Computed values

Compound; Symmetry; System; Functional; Remark; Result; experiment
In₄BiP₃; P4̄3m, No. 215; -; LDA; -; volume 27.2 Å³ per atom; -
Sc₂PdAg; P4/mmm, No. 123; -; r2SCAN+rVV10; -; formation energy -0.60 eV per atom; -
ScMo₅; C2/m, No. 12; under biaxial strain of -1.5% in the (001) plane; PBEsol; -; lowest optical phonon at the zone centre (negative if imaginary) 150.8 cm⁻¹; -
Ti₂PdRhZn₂In₂; P4̄m2, No. 115; -; PET-OMat-S (machine-learned potential); -; formation energy -0.36 eV per atom; -
W₂P; I4/mcm, No. 140; -; r²SCAN; -; lowest optical phonon at the zone centre (negative if imaginary) 99.45 cm⁻¹; -
Ge₃C₅; P1, No. 1; -; MACE-MPA-0 (machine-learned potential); -; lowest optical phonon at the zone centre (negative if imaginary) 111.5 cm⁻¹; -
stannite-type CuMn2InSe4; I-42m; -1.5% biaxial strain in the (001) plane; HSE06; -; lowest optical phonon at the zone centre (negative if imaginary) 58.48 cm⁻¹; -
NaYSSe; R3m; -; PBEsol; without LO-TO splitting; highest zone-center phonon frequency 258 cm⁻¹; -
B₂PAs; P4̄m2, No. 115; under 12 GPa; SOGGA11; doubtful; static dielectric constant 10.1; -
Au2AgGa; P4/mmm; -; PBEsol; without LO-TO splitting; highest zone-center phonon frequency 155 cm⁻¹; -
MnPt₈; I4/mmm, No. 139; [100]–[001] shear strain: +6.75%; r2SCAN+rVV10; -; net magnetic moment 0.56 μB per atom; -
SrCaMgS3; C2/c; on the lattice of SrCaMgSe3; GW (G0W0 from r2SCAN); -; computed band gap 4.06 eV; -
MnFe₃; Pm3̄n, No. 223; -; r²SCAN; -; net magnetic moment 2.83 μB per atom; -
Tl₃TeBr; C2/m, No. 12; -; HSE06; -; "shortest distance from Tl to its first shell of neighbours 3.183 Å; longest distance from Tl to its first shell of neighbours 4.096 Å"; -
silver tetrathiophosphate (Ag₃PS₄); I4̄2m, No. 121; -; HISS; -; volume 21.9 Å³ per atom; Ag3PS4 (Pmn21): volume 21.32 Å³/atom (diffraction)
Hg₂Ge₂P₃Sb; C2, No. 5; -; PET-MAD-S 1.6 (machine-learned potential); -; lowest optical phonon at the zone centre (negative if imaginary) 36.45 cm⁻¹; -
CuBSe₂; C2/m, No. 12; -; GAM; -; density of states within about 0.4 eV of the Fermi level 0.270 states/eV per atom; -
TiNbGaAl; Pmmm, No. 47; -; HSE06; -; "density of states within about 0.2 eV of the Fermi level 0.397 states/eV per atom; mean Fermi velocity 6.471 10⁵ m/s"; -
1:2 ordered perovskite barium calcium tantalate; -; -; r2SCAN+SOC; -; computed band gap 3.78 eV; -
GeAsSe; Pnna; +2.25% uniaxial strain along [010], other dimensions held; HSE06+D3(BJ); -; computed band gap 2.26 eV; -
zirconium(IV) sulfide (ZrS₂); P2₁/m, No. 11; -; HSE06; -; computed band gap 1.85 eV; ZrS2 (phase not stated): band gap 1.68 eV (indirect)
HfLi₃CuZn; R3m, No. 160; -; HSE06; -; lowest optical phonon at the zone centre (negative if imaginary) 95.63 cm⁻¹; -
BaMgAu₂; R3̄m, No. 166; -; r²SCAN; -; "resistivity times mean free path, ρλ (in the basal plane) 13.31 10⁻¹⁶ Ω m²; resistivity times mean free path, ρλ (along c) 24.32 10⁻¹⁶ Ω m²"; -
Sn₂Ge₅Pb; R3m, No. 160; -; PBEsol; -; "density 5.999 g/cm³; mean distance to the nearest neighbour 2.564 Å; lattice constant a 4.270 Å; lattice constant c 42.48 Å; mean distance from the Pb site to its 4 nearest neighbours 2.723 Å"; -
K₂Ag₂ThS₄; C2/m, No. 12; -; optB88-vdW; -; volume 25.0 Å³ per atom; -
D1a WNi₄; -; +2% strain applied along the [100] axis; HSE06; -; lowest optical phonon at the zone centre (negative if imaginary) 164.0 cm⁻¹; -
Ba₂MgSb₂; P3̄m1, No. 164; -; r2SCAN-L; -; formation energy -0.78 eV per atom; -
CdBeSSe; Pmn21; +0.8% biaxial strain in the (001) plane; r²SCAN; -; static dielectric constant 9.0; -
ZrV₅Sn₂; P4̄m2, No. 115; -; PET-OMat-S (machine-learned potential); -; "elastic constant C44 20.42 GPa; Poisson's ratio (Hill average) 0.357; longitudinal speed of sound in a polycrystal 4.878 km/s; transverse speed of sound in a polycrystal 2.298 km/s; elastic Debye temperature 302.2 K"; -
Ag₂LaInSi; I4mm, No. 107; -; TASK; -; density of states within about 0.2 eV of the Fermi level 0.329 states/eV per atom; -
chromium monophosphide (CrP); I4₁md, No. 109; constrained to the VP lattice; PBEsol; without LO-TO splitting; highest zone-center phonon frequency 397 cm⁻¹; -
Gd2N; R-3m; -; HSE06; -; volume 22.1 Å³ per atom; -